First-principles data

[PBEsol] WSe2: monolayer WSe2 with 3 Si added and 2 Se removed, structure 0c0fde: energy from the start = -2.08 eV
[the study of a defect (r²SCAN, against HSE06's band edges)] spinel Sc2MgSe4, interstitial hydrogen atom: defect's formation energy in mid-gap, under the growth that favours it = 1.63 eV
[r2SCAN meta-GGA] Sc3InO (Pm-3m): computed band gap = 0.0 eV
[r2SCAN meta-GGA] MoAs (P-6m2): density = 8.79 g/cm³, energy above competing phases = 38 meV/atom, cohesive energy = 4.52 eV/atom, states at Fermi level = 0.42 per eV per atom
[DD-r²SCANH with spin-orbit coupling] Cs3As2Cl9 (R3m): computed band gap = 4.8 eV
[r²SCAN+D4] CdSb2O4 (Pbcn): density = 5.78 g/cm³
[HSE06 hybrid DFT] K3Sb (P6_3/mmc): computed least direct gap = 0.98 eV [measured: band gap = 1.1 eV (hexagonal, n-type photocathode)]
[r2SCAN meta-GGA] AuPdBa2 (P2_1/m): volume = 32 Å³/atom
[r2SCAN meta-GGA] LaCsO2 (P-3m1): volume = 23 Å³/atom
[HSE06 hybrid DFT] CdK2GeO4 (I-4): computed band gap = 4.0 eV
[r²SCAN+D4] YGeCl5 (P21/m), (010) surface: surface energy = 0.2 J/m2
[r²SCAN+rVV10] LaBN2 (R-3m): volume = 17 Å³/atom [measured: LaBN2 (P-1): volume = 12.64 Å³/atom (diffraction)]
[r2SCAN meta-GGA] CaNdNi2 (Pmma): volume = 22 Å³/atom
[r²SCAN+rVV10] CsInTi2O6 (P-1): computed band gap = 3.6 eV
[r²SCAN (Freysoldt)] vacancy (CN = 4 site) neighboring Mg (HfO2 host, Δμ(O) = −2 eV): depth of the first electron = 1.45 eV, relaxation energy of the first electron = 1.10 eV, correlation energy U = 0.503 eV
[r2SCAN meta-GGA] Zr2InSbO8 (C2/m): computed band gap = 2.9 eV